We ran RPBE on the (010) surface of alpha-lead(II) fluoride (space group Pnma) (7.7 Å thick layer) and found that its electron affinity χ is 2.00 eV. When Mn4Fe8CoNi3 (space group I4mm) is calculated with r2SCAN meta-GGA, the formation energy is -0.06 eV/atom. When the (001) surface of MgHf2O5 (space group Cmcm) (10.4 Å thick layer) is calculated with r2SCAN meta-GGA, the electron affinity χ is 1.47 eV. When the (001) surface of β-GaAlO3 (16.7 Å thick layer) is calculated with DFT (PBEsol), the computed E_gap is 1.91 eV. In experiments on GaAlO3 (alloy, R-3c), the band gap is 6.45 eV (film, XPS energy-loss onset). We ran DFT (PBE) on HfSiN2O (space group Cc) (remark: doubtful: it includes the strain energy of another functional's geometry) and found that its formation energy is -1.89 eV/atom. When the (11-20) surface of AlBNP (space group P3m1) (6.3 Å thick layer) is calculated with DFT (PBE), the surface energy σ is 1.23 J m-2. When Cs2LiAgCl4 (space group P4mm) is calculated with r2SCAN meta-GGA, the computed E_gap is 3.22 eV. We ran DFT (PBE) on MnCoCuAl (space group P4mm) (remark: not the ground state) and found that its bulk elastic modulus is 141 GPa. We ran PW91 on the (010) surface of AuCuSn8 (space group C222) (17.4 Å film) and found that its work function φ is 3.89 eV. When Mg2Zn4SSe5 (space group P3m1) is calculated with DFT (PBE), the V/N is 24.1 Å^3/atom. We ran SCAN on a neutral Nb-on-Ta antisite (NbTa) (site 1 of 3) in Ta5NbN6 (space group Pmm2) (24 atoms/cell) and found that its DOS near EF (about ±0.4 eV) is 0.066 states/eV per atom. We ran r2SCAN meta-GGA on the (111) surface of cubic diamond (carbon) (8.2 Å thick hydrogen-passivated film) and found that its γ (relative to bulk and molecular H2) is -0.948 J m-2. When zinc blende germanium carbide is calculated with MACE-MPA-0+D3(BJ) (machine-learned potential), the bulk elastic modulus is 179 GPa. We ran rSCAN on the (010) surface of TaVO5 (space group P21/m) (3.7 Å thick layer) (remark: doubtful: it includes the strain energy of another functional's geometry) and found that its surface energy σ is 0.59 J m-2. When the (11-20) surface of wurtzite GaP (space group P63mc) (11.6 Å film) is calculated with DFT (PBE), the computed min. direct gap is 1.795 eV. Experiment gives GaP (P63mc) a band gap of 2.19 eV (nanostructure, film, 10 K, photoluminescence excitation). We ran PW91 on the (110) surface of zinc blende gallium arsenide (10.1 Å thick layer) and found that its E_vac − E_VBM is 4.86 eV. When it is measured, the ionisation energy is 5.49 eV ((110) face, photothreshold). We ran DFT (PBE) on a sheet of TaTe2 (space group R-3m) (2 layers) and found that its work function φ is 4.37 eV. When a 2D form of InAlS3 (space group Cm) (2 layers thick) is calculated with HSE06@PBE, the computed min. direct gap is 2.627 eV. When a thin film exposing the (100) face of manganese phosphide (thickness ≈ 8 Å, Te substituted for the outermost P) is calculated with LDA (VWN), the DOS near EF (about ±0.2 eV) is 0.802 states/eV per atom, the DOS spin polarization near EF is -37.34 % and the largest local spin magnetic moment μ_spin is 2.664 μ_B. When the (100) surface of ordered Si0.5Ge0.5 (space group Iba2) (6.8 Å thick hydrogen-passivated film) is calculated with DFT (PBEsol), the computed E_gap is 0.49 eV. In experiments on Si0.5Ge0.5 (alloy, amorphous), the optical gap is 1.43 eV (film, hydrogenated a-Si,Ge:H, about 50 at.% Ge, magnetron sputtered, Tauc plot). We ran SCAN on ZrSc5GaTe2 (space group Amm2) and found that its DOS near EF (about ±0.4 eV) is 0.830 states/eV per atom. When a neutral vacancy on the Sn sublattice (VSn) in a sheet of ZrSnSe4 (36 atoms/cell) is calculated with DFT (PBE), the E_vac − E_VBM is 5.98 eV. When substitutional Ge on the As site (GeAs) (next to 3 Al and 1 In) in InAl2As3 (space group C222) (site fraction 1/12) is calculated with DFT (PBEsol), the lattice parameter a is 5.786 Å, the b-axis length is 17.59 Å, the lattice constant c is 5.799 Å, the average distance from the dopant site to its 4 nearest neighbors is 2.508 Å and the relative change in mean atomic volume is 0.380 %. We ran MACE-MPA-0 (machine-learned potential) on substitutional Pt on the Ni site (PtNi) (site 1 of 2) in Ni3Fe (space group I4/mmm) (site fraction 1/24) and found that its ΔE_sub is -0.23 eV. We ran DFT (PBEsol) on the (010) surface of ordered Na0.5Li0.5Ga4 (space group C2/m) (8.4 Å thick layer) and found that its surface energy σ is 0.67 J m-2. When the (110) surface of zircon-type lanthanum vanadate (7.9 Å thick layer) is calculated with HSE06 hybrid DFT, the computed min. direct gap is 4.421 eV. When ferroelectric LiNbO3 (space group R3c) is calculated with PET-MAD-S 1.6 (machine-learned potential), the bulk elastic modulus is 108 GPa. Experimentally, it has a bulk modulus of 117.38 GPa (trigonal, single crystal, 298 K, Hill average of single-crystal constants, adiabatic, ultrasonic pulse). When Ni8Mg3MnSn4 (space group Pm-3m) is calculated with DFT (PBEsol), the DOS near EF (about ±0.4 eV) is 0.568 states/eV per atom, the DOS spin polarization near EF is -9.42 % and the largest local spin magnetic moment μ_spin is 3.480 μ_B. When the (010) surface of cotunnite-type calcium fluoride (5.5 Å thick layer) is calculated with DFT (PBE), the surface energy σ is 0.48 J m-2. Experimentally, CaF2 (fluorite, Fm-3m) has a surface energy of 0.45 J/m² (controlled cleavage). We ran DFT-LDA on the (010) surface of WMo3 (space group Immm) (6.7 Å film) (remark: doubtful: it includes the strain energy of another functional's geometry) and found that its surface energy σ is 3.40 J m-2. We ran DFT (PBEsol) on the (100) surface of Cu3Al2 (space group C2/m) (7.1 Å thick layer) and found that its surface energy σ is 1.69 J m-2. We ran PET-OMat-S (machine-learned potential) on CdSnAsP (space group I212121) and found that its V/N is 27.8 Å^3/atom.